BEEF-vdW run on Mo3Cr2 [P4/mmm] finished: DOS within ~0.2 eV of E_F = 0.622 states/eV per atom
DFT-r2SCAN run on NiAuCuIn [P4₂/mmc] finished: volume per atom = 14.8 Å³/atom
rVV10 run on C₆H₁₂AgN₂O₈ [P1̄], +2.4% equibiaxial strain in (001), other strain components zero finished: DOS within ~0.4 eV of E_F = 0.097 states/eV per atom, E_strain = 1.542 meV per atom, half-trace of the in-plane stress tensor (compression negative) = 1.040 GPa
DFT-r2SCAN run on Ta3Ni4 [I4/mmm] finished: D_calc = 13.49 g/cm³, mean distance to the closest neighbouring atom = 2.574 Å, a = 3.143 Å, c = 19.39 Å, mean distance between the Ta site and its first-shell neighbors = 2.796 Å
DFT-PBEsol run on SnFeH [Pmma] finished: B_0 = 120 GPa
DFT-HSE06 run on Ag₃SnTe₄ [Pmn2₁] (remark: doubtful: it includes the strain energy of another functional's geometry) finished: formation enthalpy = -0.17 eV atom⁻¹
DFT (LDA) run on MgMnSe₂ [P4/mmm] (remark: not the ground state) finished: DOS within ~0.4 eV of E_F = 0.397 states/eV per atom, spin polarisation in the vicinity of the Fermi level = -15.52 %, largest atomic spin magnetic moment = 3.996 μB, spin-orbit-induced magnetic anisotropy energy (positive for an easy axis) = -0.014 meV per atom, magnetocrystalline anisotropy energy per unit volume (positive values favor an easy axis) = -0.125 MJ/m³, orbital part of the moment on the most strongly magnetic element = 0.027 μB
DFT-HSE06 run on LiScTaCoCu₂Al₃ [Pm], -0.8% biaxial strain parallel to (001) finished: computed E_g = 0.00 eV
r²SCAN+D3(BJ) run on Ba₂Zn₇Al [P4̄m2] finished: DOS within ~0.2 eV of E_F = 0.573 states/eV per atom
DFT-HSE06 run on Mo3Pt5 [Pbam] finished: DOS within ~0.4 eV of E_F = 0.766 states/eV per atom, E − E(P4/mmm) = 122.1 meV per atom
HSE06+D3 run on Mo₃S₄Se₂ [Cm], at 2 GPa finished: computed E_g = 1.28 eV
HISS run on MnPd2Al4 [R-3m], spins alternating (10-10) planes finished: DOS within ~0.4 eV of E_F = 0.238 states/eV per atom, largest atomic spin magnetic moment = 3.977 μB
DFT-HSE06 run on AgScTe2 [I-42d] finished: volume per atom = 34.3 Å³/atom
PET-OMat-S (machine-learned potential) run on Ni₂GeS₄ [Fd3̄m], -3% biaxial strain parallel to (001) finished: E_strain = 3.696 meV per atom, half-trace of the in-plane stress tensor (compression negative) = -0.826 GPa
DFT (LDA) run on Ca₂PbCl₆ [P3̄1c] (remark: doubtful: it includes the strain energy of another functional's geometry) finished: formation enthalpy = -2.14 eV atom⁻¹
EAM (force field) run on Ag₇Au [C2/m] finished: lowest zone-center optical phonon frequency (negative if imaginary) = 53.28 cm-1
DFT-r2SCAN run on Fe₃CoPd₂Ni₆ [P4mm], +1% biaxial strain parallel to (110) finished: ε_⊥ (normal to the (110) plane) = -0.639 %
optB88-vdW run on CsScS₂ [P6₃/mmc] finished: computed E_g = 1.64 eV
r²SCAN+SOC run on LuFeSi [P6̄2m] (remark: doubtful: it includes the strain energy of another functional's geometry) finished: E − E(Pnma) = -40.46 meV per atom
vdW-DF-C09 run on BaBi [P63/mmc] finished: B_0 = 32 GPa
DFT-PBEsol run on V₆CoSi₇ [P4/mmm] (remark: doubtful: the cell is unstable against strain in DFT) finished: stiffness matrix element C11 = 365.7 GPa, stiffness matrix element C12 = 50.00 GPa, stiffness matrix element C13 = 162.3 GPa, stiffness matrix element C33 = 299.1 GPa, stiffness matrix element C44 = 86.23 GPa
rVV10 run on CO₂ (carbon dioxide) [Cmce] (remark: without LO-TO splitting) finished: ω_max(Γ) = 2294 cm-1; vs experiment: CO2 (alpha-CO2 (cubic), Pa-3): highest zone-centre phonon 2344 cm⁻¹ (film, 65 K, infrared transmission spectroscopy)
DFT (LDA) run on K₂MnF₄ (potassium tetrafluoromanganate(II)) [Fmmm] (remark: doubtful: it includes the strain energy of another functional's geometry) finished: formation enthalpy = -2.79 eV atom⁻¹
PBEsol+DMFT run on antiperovskite Cr₃SnN finished: largest paramagnetic-state d-shell local moment at long times = 1.029 μB, maximum instantaneous local moment of a d shell = 2.250 μB, ratio of the quasiparticle effective mass to the band mass = 2.307
DFT-PBEsol run on AuGaSe₂ [P4̄m2] (remark: without LO-TO splitting) finished: ω_max(Γ) = 242 cm-1
mBJ run on Pb2BiNbO6 [R3] finished: computed minimum direct energy gap = 2.991 eV
DFT-r2SCAN run on InHOSe [P2₁/m] finished: formation enthalpy = -1.08 eV atom⁻¹
MACE-MPA-0 (machine-learned potential) run on Pb₂CuInO₃S [P4/nmm] (remark: doubtful: it relaxed to a cell whose proportions differ from the given one's by over 8%) finished: lowest zone-center optical phonon frequency (negative if imaginary) = -152.7 cm-1
rev-vdW-DF2 run on MnSeSN₃Cl₂ [P1̄] finished: formation enthalpy = -0.06 eV atom⁻¹
EAM (force field) run on Pt₇Al [Fm3̄m] (remark: without LO-TO splitting) finished: ω_max(Γ) = 282 cm-1
DFT (LDA) run on B20 RuGe, -0.75% axial strain in the [001] direction finished: E_strain = 0.394 meV per atom, uniaxial stress (tension positive) = -1.209 GPa
DFT-r2SCAN run on Zr₂NiSbP [P6₃/mmc], +3.6% equibiaxial strain in (0001), other strain components zero finished: DOS within ~0.2 eV of E_F = 0.583 states/eV per atom, E_strain = 42.00 meV per atom, half-trace of the in-plane stress tensor (compression negative) = 9.452 GPa